Simulation summary

Formula & Space group & Case & lab value & Functional & Remark & Result \\
\hline
monoclinic strontium vanadium silicide (Sr$_{5}$V$_{5}$Si$_{6}$) & Cm & - & - & PBE & - & density of electronic states g(E) within roughly 0.4 eV on either side of the Fermi level 0.552 states/eV per atom \\
monoclinic GeSiN$_{2}$O & Cm & -0.5% uniaxial strain along [100] & - & RPBE+D3 & - & theoretical direct band gap 3.546 eV \\
tetragonal niobium tetratelluride & P4/mcc & - & volume 27.67 Å³/atom (diffraction) & PBE & - & volume 30.4 Å³/atom \\
Fe5Co3 & C2/m & +2.4% biaxial strain in the (001) plane & - & MACE-MPA-0 (machine-learned potential) & - & volume 12.0 Å³/atom \\
Ba2TiPbO6 & Amm2 & - & - & TPSS & - & effective mass of electrons 0.51 m_0 \\
B2 ruthenium monoaluminide & - & -2.4% biaxial strain in the (001) plane & unstrained RuAl (Pm-3m): volume 13.39 Å³/atom (diffraction) & PBEsol & - & volume 12.9 Å³/atom \\
tetragonal Cu$_{3}$Ca$_{2}$Ba$_{2}$HgO$_{8}$ & P4/mmm & +1.6% uniaxial strain along [100] & - & PBEsol & - & volume 14.7 Å³/atom \\
orthorhombic titanium vanadium oxide (TiVO$_{4}$) & Cmmm & - & - & PBEsol & - & volume 10.0 Å³/atom \\
Pb$_{2}$Ir$_{2}$O$_{7}$ pyrochlore & - & +1% biaxial strain in the (111) plane & - & PBEsol & - & volume 12.5 Å³/atom \\
trigonal ordered GaTe$_{0.5}$Se$_{0.5}$ & P3m1 & +1.6% uniaxial strain along [11-20] & - & MACE-MPA-0+D3(BJ) (machine-learned potential) & - & volume 27.1 Å³/atom \\
AuSi2N3 & Cmc21 & -1.2% biaxial strain in the (100) plane & - & HSE06@PBE & - & theoretical band gap E$_{g}$ 2.80 eV \\
cubic BaTiO3 & Pm-3m & +2.4% biaxial strain in the (001) plane & - & CHGNet 0.3.0 (machine-learned potential) & - & energy difference ΔE with respect to the unstrained lattice 11.97 meV/atom; mean in-plane stress σ$_{∥}$ (positive = tensile) 5.864 GPa \\
trigonal Ge$_{2}$Au$_{2}$Te$_{5}$ & P$\bar{3}$m1 & - & - & LAK & doubtful: it includes the strain energy of another functional's geometry & formation energy from the elements 0.09 eV/atom \\
ZrSSe & - & isolated sheet, +1.6% biaxial strain in its plane & - & vdW-DF-C09 & - & effective mass of electrons 0.46 m_0 \\
tetragonal Ti-Ni-Au-Zn compound TiNi$_{2}$AuZn$_{2}$ & P4mm & - & - & PET-OMAD-S (machine-learned potential) & - & volume 13.2 Å³/atom \\
trigonal Ni-Cu-Al compound NiCuAl & P3m1 & - & - & SevenNet-0 (machine-learned potential) & - & wavenumber of the lowest-lying optical phonon at the Brillouin zone centre (negative if imaginary) 73.75 cm^-1 \\
cubic Cs$_{2}$TeBrF$_{6}$ & Fm$\bar{3}$m & - & - & SevenNet-0 (machine-learned potential) & - & formation energy from the elements -2.14 eV/atom \\
tetragonal zirconium tungsten telluride (ZrWTe$_{8}$) & P422 & - & - & PBEsol & - & volume 28.7 Å³/atom \\
orthorhombic yttrium scandium nitride (YSc$_{2}$N$_{3}$) & Cmcm & -1.5% uniaxial strain along [010] & - & HSE06 & - & theoretical direct band gap 1.542 eV \\
CoNi2Cu & P4mm & -2% biaxial strain in the (001) plane & - & LDA & - & total magnetic moment per atom 0.64 Bohr magnetons per atom \\
monoclinic magnesium cadmium tin oxide (Mg$_{2}$CdSnO$_{4}$) & Pm & at 4 GPa & - & rev-vdW-DF2 & doubtful: the cells may differ in a second way, such as a distortion that only some of them made, so their differences needn't come from the stated change & effective mass of electrons 0.52 m_0 \\
trigonal In$_{2}$BSb$_{3}$ & P$\bar{3}$m1 & - & - & MACE-MPA-0 (machine-learned potential) & - & bulk modulus B 25 GPa \\
trigonal AlInNSb & P3m1 & - & - & PBE+D3(BJ) & doubtful & mean carrier speed at the Fermi energy 4.686 10⁵ m/s \\
hexagonal lithium calcium phosphide (LiCaP) & P$\bar{6}$2m & - & - & PBEsol & - & theoretical band gap E$_{g}$ 1.28 eV \\